| formula | space group | case | functional | remark | result | experimental value |
|---|---|---|---|---|---|---|
| Hf3Ta2Nb2N7 | R3m, #160 | - | DFT-PBE | - | average volume per atom 11.2 Å³ per atom | - |
| ZrSi2O6 | C222 | +3.6% biaxial strain in the (001) plane, other dimensions held | DFT-PBE | - | E_strained − E_unstrained 28.05 meV/atom; ⟨σ∥⟩ (tension positive) 7.152 GPa | - |
| Na2In2S3 | C2/m | +1.6% biaxial strain in the (010) plane | DFT-PBE | - | calculated electronic band gap 1.36 eV | - |
| La2C3 | I-43d, #220 | ε = -1.5% along [111], all other strain components zero | DFT-PBE | doubtful: the cells may differ in a second way, such as a distortion that only some of them made, so their differences needn't come from the stated change | N(E) within ~0.4 eV of EF 0.620 states/eV per atom; E_strained − E_unstrained 0.196 meV/atom; axial stress under uniaxial loading (tensile positive) -1.734 GPa | - |
| PtO2 | - | nanosheet | DFT (LDA) | - | conduction band minimum below the vacuum level 5.46 eV | - |
| In2GaN2Sb | P3m1 | - | DFT-PBEsol | - | N(E) within ~0.4 eV of EF 0.228 states/eV per atom | - |
| ordered LiTa0.5Nb0.5O3 | R-3, #148 | uniaxial strain ∥ [1-100]: -1% | DFT-PBEsol | - | mean lateral strain ε_lat 0.215 % | - |
| CrTiCP | Pm | - | PW91 | - | average volume per atom 11.7 Å³ per atom | - |
| O3-NaCrO2 | R-3m | on the lattice of NaNiO2 | DFT-r2SCAN | - | largest single-site spin moment (m_max) 2.878 μ_B | - |
| ordered Zn3Sb1.5As0.5 | R-3m, #166 | - | PET-MAD-S 1.6 (machine-learned potential) | - | lowest zone-center optical phonon frequency (negative if imaginary) -39.67 cm⁻¹ | - |
| MAX-phase Mo2GaC | - | -1.2% (0001) biaxial strain | DFT-PBEsol | - | average volume per atom 12.9 Å³ per atom | - |
| α-CsPbBr3 | - | - | CHGNet 0.3.0+D3(BJ) (machine-learned potential) | without LO-TO splitting | highest optical phonon frequency at Γ 115 cm⁻¹ | - |
| WPtSi | Pnma | - | LAK | doubtful: it includes the strain energy of another functional's geometry | formation energy -0.22 eV per atom | - |
| Sr3HfZr2O9 | P4/mmm, #123 | - | DFT-PBE | - | effective mass of electrons 0.52 m₀ | - |
| WSSe | - | nanosheet, strained +2% along both in-plane axes | DFT-r2SCAN | - | hole conductivity effective mass (directional harmonic mean) 1.707 m₀; E_strained − E_unstrained 12.38 meV/atom; mean in-plane 2D stress (positive = tensile) 3.197 N/m | - |
| IrNi3Ge2Si2 | Pm, #6 | +3% (001) biaxial strain | RPBE | - | N(E) within ~0.2 eV of EF 0.317 states/eV per atom | - |
| Bi3Sb | Pm, #6 | - | DFT (LDA) | without LO-TO splitting | highest optical phonon frequency at Γ 121 cm⁻¹ | - |
| Sc6InB2Sb | P4/mmm, #123 | - | DFT-PBE | doubtful: it includes the strain energy of another functional's geometry | formation energy -0.58 eV per atom | - |
| InGaScAlO6 | Cm, #8 | +2.4% (001) biaxial strain | PBE0 | - | calculated minimum vertical band gap 5.026 eV | - |
| ordered Sn0.5Ge0.5N | Ima2, #46 | +3% (010) biaxial strain | DFT-PBE | - | effective mass of electrons 0.27 m₀ | - |
| LiCr3O8 | Pnnm, #58 | ferromagnetic (001) planes stacked antiferromagnetically | DFT-r2SCAN | - | average volume per atom 11.6 Å³ per atom | - |
| GaAlNP | Pmc2_1, #26 | +0.75% (001) biaxial strain | DFT-PBEsol | - | longest Al bond length in the first coordination shell 1.904 Å; perpendicular strain ε⊥ along the (001) normal -0.370 % | - |
| Ru5Pt3Ni2 | P2/m | on the lattice of Fe5Pt3Ni2 | DFT (LDA) | - | mean nearest-neighbor separation 2.474 Å; average distance from the Ru site to its 12 nearest neighbors 2.577 Å | - |
| cubic AlF3 | - | +2% (001) biaxial strain | DFT-PBEsol | - | average volume per atom 12.1 Å³ per atom | unstrained AlF3 (R-3c): volume 10.90 Å³/atom (diffraction) |
| β-HgS | F-43m, #216 | - | DFT-HSE06 | - | calculated minimum vertical band gap 0.254 eV | HgS (F-43m): optical gap 0.54 eV (film, absorption edge from transmission and reflection) |
| HfZrTiS6 | P3m1, #156 | - | PBE+D3(BJ) | - | average volume per atom 20.5 Å³ per atom | - |
| ScMn2Sb2 | P-3m1, #164 | -2.4% (0001) biaxial strain | PW91 | - | N(E) within ~0.2 eV of EF 0.936 states/eV per atom; largest single-site spin moment (m_max) 3.206 μ_B | - |
| Hf7V | P-6m2 | -2% biaxial strain in the (0001) plane | DFT-PBEsol | doubtful: the average over energy may be far from the value at the Fermi level itself, and can even change the other way | N(E) within ~0.2 eV of EF 1.213 states/eV per atom | - |
| cubic CaVO3 | Pm-3m | at 3 GPa | PBE+U | - | calculated electronic band gap 0.00 eV | - |
| ordered GaSe0.75S0.25 | - | nanosheet, strained -1% along both in-plane axes | PET-OMat-S (machine-learned potential) | - | E_strained − E_unstrained 1.758 meV/atom; mean in-plane 2D stress (positive = tensile) -0.928 N/m | - |
| SnGeSi | P3m1, #156 | uniaxial strain ∥ [11-20]: -3% | DFT (LDA) | - | N(E) within ~0.2 eV of EF 0.042 states/eV per atom | - |
| ordered Hg0.5Cd0.5S | P3m1, #156 | - | DFT (LDA) | - | bulk elastic modulus 79 GPa | - |